DFT results

PBE gives iridium ditelluride (IrTe2) (C2/m, #12) (remark: doubtful: it includes the strain energy of another functional's geometry) an E_form of -0.29 eV per atom.

PBEsol gives the (11-20) surface of ordered Zr0.5Ti0.5N (P-6m2, #187) (7.6 Å film) a workfunction of 3.65 eV.

PBE gives Ba6GaBiO2 (P4/mmm, #123) an E_form of -1.35 eV per atom.

WC gives rock-salt lead(II) selenide a polycrystalline longitudinal elastic wave velocity vl of 3.338 km/s, an isotropic aggregate VS of 1.873 km/s and an elastic Debye temperature θD of 201.9 K. In the lab, it shows a longitudinal speed of sound of 3200 m/s (300 K, ultrasonic pulse-echo), a transverse speed of sound of 1750 m/s (300 K, ultrasonic pulse-echo) and a Debye temperature of 138 K (cubic, single crystal).

HSE06@PBE gives a two-dimensional crystal of ordered GeS0.5Se0.5 (Pmc2_1, #26) (2 layers) a theoretical Eg of 1.68 eV. Measurements on bulk GeS0.5Se0.5 (alloy, Pnma) find a band gap of 1.28 eV (optical absorption).

LDA gives zinc-blende aluminum arsenide (F-43m, #216) an average volume per atom of 22.5 A^3/atom. Measurements on it find a volume of 22.67 Å³/atom (diffraction).

PBEsol gives Sb substituting for Ti (site 3 of 3) in HfTi3O8 (Cm) (11.1% Sb) a lattice parameter a of 10.56 Å, a b-axis lattice constant of 3.859 Å, a unit cell dimension c of 7.677 Å, a mean dopant–neighbour distance over the 6 closest atoms of 1.982 Å and a relative change in volume per atom of 1.610 %.

revPBE gives the (10-11) surface of ilmenite cadmium titanium oxide (13.0 Å film) a theoretical smallest direct gap of 2.988 eV. Measurements on CdTiO3 (R-3) find a band gap of 3.98 eV (film, 125.07 nm, UV-Vis transmission).

LDA predicts that InMn2AlGe2 (P4mm) (remark: doubtful: it includes the strain energy of another functional's geometry) has an E_form of 0.00 eV per atom.

PBE gives HfZrAl6 (I4mm) a near-Fermi-level density of states (DOS, window half-width ≈ 0.2 eV) of 0.276 states/eV per atom.

r2SCAN gives a tantalum dopant on a tungsten site (Ta_{W}) (site 4 of 4) in ordered WS1.25Se0.75 (P3m1, #156) (1 in 12) (remark: doubtful: it includes the strain energy of another functional's geometry) a substitutional energy of -0.75 eV.

r2SCAN gives ordered InP0.5Sb0.5 (P3m1, #156) a near-Fermi-level density of states (DOS, window half-width ≈ 0.2 eV) of 0.027 states/eV per atom.

MACE-MPA-0 (machine-learned potential) gives a manganese dopant on an iron site (Mn_{Fe}) in FeCoNi2B4 (Pm, #6) (1 in 4) a substitutional energy of -0.14 eV.

PBE predicts that a neutral sulfur vacancy (V_{S}) (site 5 of 7) in NbW3S7Se (P3m1, #156) (36-atom cell) has a near-Fermi-level density of states (DOS, window half-width ≈ 0.4 eV) of 0.212 states/eV per atom.

SCC-DFTB (tight binding) predicts that the (111) surface of elemental silver (Ag) (Fm-3m, #225) (4.8 Å film) has a near-Fermi-level density of states (DOS, window half-width ≈ 0.2 eV) of 0.346 states/eV per atom.

PBE+D3(BJ) predicts that a two-dimensional crystal of matlockite-type calcium hydride bromide (2 layers) has a theoretical smallest direct gap of 4.234 eV.